[GLLB-SC] carbon diselenide (CSe2) [P4_2/mnm, No. 136], under 2 GPa (remark: doubtful): hole mass (harmonic mean over directions) = 0.669 m_e
[MACE-MPA-0 (machine-learned potential)] Cu4 In3 Sb2 Sn3 [R3m, No. 160]: shear modulus (Hill average) = 11.28 GPa, Young's modulus (Hill average) = 31.78 GPa, elastic constant C11 = 71.83 GPa, elastic constant C12 = 47.65 GPa, elastic constant C13 = 52.73 GPa, elastic constant C33 = 70.47 GPa
[BEEF-vdW] vanadyl phosphate (VPO5) [P4/nmm, No. 129], initial space group P4/nmm: theoretical smallest direct gap = 1.621 eV
[HSE06] Mg3MoN3 [Cmcm]: density of states within about 0.4 eV of the Fermi level = 0.071 states/eV per atom
[HSE06+D3(BJ)] C3H6N8 [P-1, No. 2], under 1 GPa: theoretical smallest direct gap = 5.310 eV
[PBEsol] ordered Mg0.2Zn0.8S0.6Se0.4 [Imm2, No. 44]: shear modulus (Hill average) = 27.30 GPa, Young's modulus (Hill average) = 72.27 GPa, Poisson's ratio (Hill average) = 0.324, longitudinal speed of sound in a polycrystal = 4.963 km/s, transverse speed of sound in a polycrystal = 2.534 km/s
[SCAN] Ag1 Al1 Cu1 Pt1 [Pmmm, No. 47]: density of states within about 0.2 eV of the Fermi level = 0.334 states/eV per atom, mean Fermi velocity = 7.810 10⁵ m/s
[SCAN+rVV10] rock salt aluminum nitride, -3% axial strain in the [110] direction: theoretical band gap = 5.37 eV; vs experimental value: unstrained AlN (2H, P63mc): band gap 6.2 eV (direct)
[SevenNet-0 (machine-learned potential)] CdCr2TiO6 [R3]: elastic constant C44 = 56.11 GPa, Poisson's ratio (Hill average) = 0.341, longitudinal speed of sound in a polycrystal = 6.647 km/s, transverse speed of sound in a polycrystal = 3.269 km/s, elastic Debye temperature = 490.4 K
[r²SCAN+rVV10] Mo1 S2 Se4 Sn2 [P3m1, No. 156]: reflectance at 589 nm = 26.94 %, refractive index at 589 nm = 3.082, extinction coefficient at 589 nm = 0.460, refractive index at 193 nm = 2.379, extinction coefficient at 193 nm = 2.161
[r²SCAN+rVV10] Co1 W1 [Pmma, No. 51]: theoretical band gap = 0.00 eV
[PBEsol] Co1 Fe4 Mn2 Ni5 [Pmm2, No. 25], +0.5% axial strain in the [010] direction: theoretical band gap = 0.00 eV
[evGW0@PBEsol] Au2 C1 O3 [P2_1/m, No. 11]: theoretical band gap = 1.47 eV
[PBEsol] Al3 Cu1 Ge2 In3 [P-62m, No. 189]: theoretical band gap = 0.00 eV
[LDA] C5H9Cl4Hg2NO2 [P1, No. 1] (remark: doubtful: it includes the strain energy of another functional's geometry): energy of formation = -0.57 eV/atom
[LDA+U] CuFeO2 [C2/m], +2.4% biaxial strain in the (001) plane: largest spin moment on one atom = 4.133 μB; vs experimental value: unstrained CuFeO2 (C2/m): ordered moment 4.17 μB (for Fe, 4 K, neutron powder diffraction)
[r2SCAN] wolframite nickel tungstate, biaxially strained by -2% in the (010) plane: onset of strong absorption (10 per μm) = 2.955 eV, reflectance at 589 nm = 23.14 %, refractive index at 589 nm = 2.851, extinction coefficient at 589 nm = 0.081, refractive index at 193 nm = 1.803, extinction coefficient at 193 nm = 1.244
[PET-MAD-S 1.6 (machine-learned potential)] Al2TiO5 [Pnnm], +1% biaxial strain in the (010) plane: energy relative to the unstrained cell = 2.036 meV/atom, mean in-plane stress, positive in tension = 2.779 GPa
[r2SCAN] FeIr2Zn [R-3m], spins up-up-down-down: largest spin moment on one atom = 3.142 μB
[vdW-DF-cx] Cd3 Se2 Sn1 Te2 [R3m, No. 160]: density of states within about 0.2 eV of the Fermi level = 0.164 states/eV per atom
[HSE06] C1 Co1 La2 Mg1 [P4/mmm, No. 123]: theoretical band gap = 0.00 eV
[PBEsol] Zr2B3 [Cmcm]: elastic Debye temperature = 801.5 K
[LDA+U] wakefieldite (yttrium orthovanadate): hole mass (harmonic mean over directions) = 4.088 m_e
[PBEsol] C1 K1 N1 O1 [R3m, No. 160]: volume = 19.7 Å³/atom